First-principles data

[evGW0@PBEsol] Ba2BiTaO6 [C2/m], -0.75% uniaxial strain along [001]: calculated smallest direct gap = 3.683 eV, median energy of the optical transitions = 8.102 eV; vs measured: Ba2BiTaO6 (R-3): band gap = 3.2 eV (film, 40 nm, optical absorption)
[r2SCAN] PtSi2 [C2/m]: volume = 15.7 Å³/atom
[SCAN+rVV10] La2TiN2Se2 [I4/mmm]: volume = 18.6 Å³/atom
[revTPSS] Cu3P [Pm-3m]: mean electron effective mass = 0.27 m_e
[r2SCAN] In4GaAlAs6 [Cm], ε_biax = -1.6% in the (001) plane: longest distance from In to its first shell of neighbours = 2.624 Å, strain normal to the (001) plane = 1.056 %
[HSE06] FeSi2 [Fm-3m], strained +1.5% in shear between [110] and [001]: calculated band gap = 0.00 eV; vs measured: unstrained FeSi2 (orthorhombic β, Cmce): band gap = 0.85 eV (298 K, direct)
[HSE06] ScU3Cu8Si8 [I4mm]: density of states within about 0.4 eV of the Fermi level = 0.261 states/eV per atom, spin polarisation near the Fermi level = 9.40 %, largest spin moment on one atom = 1.989 μB
[r2SCAN+rVV10] Zr2Al3 [Cmcm]: volume = 18.6 Å³/atom